Computed values

Crystal	Space group	Case	Method	Remark	Result	experiment
RuLaBa2O6	R-3, rhombohedral	5 GPa	PET-OMat-S+D3(BJ) (machine-learned potential)	-	average volume per atom 15.2 Å3/atom	RuLaBa2O6 (P-1) at ambient pressure: volume = 15.59 Å³/atom (diffraction)
cubic TiSrO3	Pm-3m, cubic	under biaxial strain of -3.6% in the (110) plane, other dimensions fixed	rigid-ion Morse (force field)	-	strain energy 44.76 meV atom⁻¹; avg. in-plane stress (+ = tension) -18.05 GPa	-
Sr2OI2	Ibam, orthorhombic	under biaxial strain of +1% in the (100) plane, other dimensions fixed	HSE06@PBE	-	calculated Eg^dir 4.332 eV	-
Sn2Cu3Ag3	Pm, monoclinic	-	AM05	doubtful: it includes the strain energy of another functional's geometry	ΔEf 0.01 eV/atom	-
full-Heusler Co2MnSi	-	lattice fixed to that of MnCo2Ge	r²SCAN	-	magnetic moment 1.26 μB/atom	unstrained Co2MnSi (full-Heusler, Fm-3m): saturation moment per atom = 1.27 μB (bulk)
Ti2HfSi2	I4/mmm, tetragonal	-	GGA-PBE	-	average volume per atom 16.6 Å3/atom	-
zinc-blende SiGe	F-43m	+1.12% shear strain between [110] and [001]	Tersoff (force field)	-	strain energy 0.580 meV atom⁻¹; shear stress 0.780 GPa	-
MoWSiN	Pmm2, orthorhombic	-	PET-MAD-S 1.6 (machine-learned potential)	without LO-TO splitting	highest Γ-point phonon frequency 556 cm-1	-
TaSbO5	P2/m, monoclinic	-	GGA-PBEsol	-	cell length a 6.258 Å; unit-cell parameter b 3.778 Å; c-axis length 7.277 Å; density ρ 7.400 g cm⁻³; mean NN distance 1.948 Å; lattice parameter β (conventional cell) 93.08 °	-
ZrWGe4	P2	+0.5% biaxial strain in the (001) plane	GGA-PBE	-	cell length a 6.905 Å; unit-cell parameter b 5.052 Å; c-axis length 8.701 Å; density ρ 9.283 g cm⁻³; mean NN distance 2.681 Å; distance from tungsten to the closest atom in its first coordination shell 2.669 Å	-
Pd2Au3Cd2Si3	P2/m	on the lattice of Pd2Au3In2Si3	GGA-PBEsol	-	mean NN distance 2.580 Å; average distance from the Cd site to its 10 nearest neighbors 2.951 Å	-
B3 AlP	-	-	DFT-LDA	-	one-third of the trace of the high-frequency dielectric tensor 8.406; static refractive index n(0) averaged over directions 2.899; extraordinary minus ordinary refractive index 0.000	electronic permittivity = 7.5 (zinc-blende), refractive index = 3 (zincblende, at 500 nm)
CdF2	P42/mnm, tetragonal	-	PBE+D3(BJ)	doubtful	mean NN distance 2.232 Å; c-axis length 3.555 Å; average distance from the Cd site to its 2 nearest neighbors 2.232 Å	-
SnZnCu2O4	P-3m1, trigonal	-	PBE+U	-	mean density of states in a window of roughly ±0.2 eV centred on EF 0.588 states/eV per atom	-
MoW3S5Se3	Pm, monoclinic	6 GPa	rev-vdW-DF2	-	directional harmonic mean hole mass ⟨1/mh*⟩⁻¹ 0.652 m_e	-
BN	P-6m2	+3% biaxial strain in the (0001) plane, other dimensions held	GW (G0W0 from PBE)	-	calculated electronic band gap 5.71 eV	unstrained BN (P-6m2): optical gap = 6.04 eV (deep-UV cryogenic micro-photoluminescence of the exciton)